Calculations on WN in P6_3/mmc with DFT-PBEsol yield a volume per atom of 9.9 A^3/atom. Experimentally, WN (P-6m2) has a volume of 10.23 Å³/atom (diffraction).

With CHGNet 0.3.0 (machine-learned potential), we obtain for InGaN2 in R3m (at 1 GPa) a volume per atom of 13.7 A^3/atom.

Calculations on CaPtGa in Pnma with PET-OMat-S (machine-learned potential) yield a volume per atom of 20.4 A^3/atom. Experimentally, CaPtGa (Pnma) has a volume of 20.14 Å³/atom (diffraction).

Calculations on cubic CsCaCl3 with DFT-r2SCAN yield a volume per atom of 31.7 A^3/atom.